Computed values

We ran r2SCAN on Ti8PbGe3 (Imm2) (under 5 GPa) and found that its computed band gap is 0.00 eV.

We ran HSE06 on LiYSe2 (R-3m) (in the LiYS2 lattice) and found that its computed band gap is 1.63 eV.

When MnFeAl3 (Cmcm) is calculated with PET-OMat-S (machine-learned potential), the volume is 12.8 Å³/atom.

We ran r2SCAN on ordered Si0.5Ge0.25Sn0.25 (Cm) (-0.5% [010] uniaxial strain) and found that its energy relative to the unstrained cell is 0.218 meV/atom and its uniaxial stress, positive in tension is -0.578 GPa.

When NiAs-type NbS (P63/mmc) (ε_biax = -3% in the (10-10) plane) is calculated with MACE-MPA-0 (machine-learned potential), the energy relative to the unstrained cell is 27.17 meV/atom and the mean in-plane stress, positive in tension is -9.123 GPa.

When V2O5 (Fdd2) is calculated with DD-r²SCANH, the computed smallest direct gap is 6.144 eV. In the lab, V2O5 (Pmmn) shows a smallest direct gap of 2.3 eV (powder, diffuse reflectance).

We ran HSE06 on InGa2AlAs4 (Pmm2) and found that its volume is 24.2 Å³/atom.

When GeC (R3m) is calculated with MS-PBEl, the computed band gap is 2.21 eV.

When BeZn5S3Te3 (P3m1) is calculated with PBEsol (remark: doubtful: the gap is so narrow that the bands may be inverted), the mean electron mass is 0.14 m_e.

When ordered Sn0.75Ge0.25Se (Cm) is calculated with LDA, the energy of formation is -0.25 eV/atom.

When rock-salt YSe (Fm-3m) is calculated with N12, the volume is 22.9 Å³/atom. In experiments on it, the volume is 23.76 Å³/atom (diffraction).

When Hf2ZrSnSe8 (C2/m) is calculated with LDA, the density of states within about 0.4 eV of the Fermi level is 0.232 states/eV per atom.

When HfSc5Ru4Ga2 (I4/mmm) is calculated with r²SCAN+D3(BJ), the energy of formation is -0.76 eV/atom.

When W2Mo2S7Se (P3m1) (ε_biax = -1.5% in the (0001) plane) is calculated with r²SCAN+D3(BJ), the strain normal to the (0001) plane is 0.578 %.

We ran r²SCAN+rVV10 on AlBN2 (Pc) (+0.5% uniaxial strain along [001]) and found that its lattice constant a is 3.116 Å, its lattice constant b is 5.567 Å, its lattice constant c is 4.773 Å, its density is 3.052 g/cm³, its mean distance to the nearest neighbour is 1.568 Å and its shortest distance from Al to its first shell of neighbours is 1.835 Å.

We ran r2SCAN on scheelite-type CaWO4 and found that its bulk modulus is 85 GPa. Experiment gives CaWO4 (I41/a) a bulk modulus of 76.5 GPa (scheelite, single crystal, 298 K, adiabatic).

When Mg2Hg2S3Te (Cmmm) is calculated with r2SCAN, the volume is 21.7 Å³/atom.

When Ru3Al2Si (Cmmm) is calculated with HSE06, the density of states within about 0.2 eV of the Fermi level is 0.372 states/eV per atom, the shear modulus (Hill average) is 140.2 GPa, the Young's modulus (Hill average) is 354.3 GPa, the Poisson's ratio (Hill average) is 0.263, the longitudinal speed of sound in a polycrystal is 7.218 km/s and the transverse speed of sound in a polycrystal is 4.092 km/s.

When CdZn2SeTe2 (P3m1) is calculated with HSE06, the computed smallest direct gap is 1.043 eV.

When cinnabar (HgS) (P3221) (+1.6% biaxial strain in the (11-20) plane) is calculated with r²SCAN+D3(BJ), the lowest optical phonon at the zone centre (negative if imaginary) is 35.61 cm⁻¹.

When Rh5Ni (P4/mmm) (+1% [001] uniaxial strain) is calculated with HSE06, the lowest optical phonon at the zone centre (negative if imaginary) is 95.73 cm⁻¹.

When ZrTi2PtO (I4/mcm) is calculated with OFR2 (remark: doubtful: it includes the strain energy of another functional's geometry), the energy of formation is -1.60 eV/atom.

When Zr2SiAsTe2 (P-4m2) (ε_biax = +0.75% in the (001) plane) is calculated with HSE06+D3(BJ), the volume is 21.0 Å³/atom.

We ran PBEsol on InHfSb (P4/nmm) and found that its density of states within about 0.2 eV of the Fermi level is 0.356 states/eV per atom.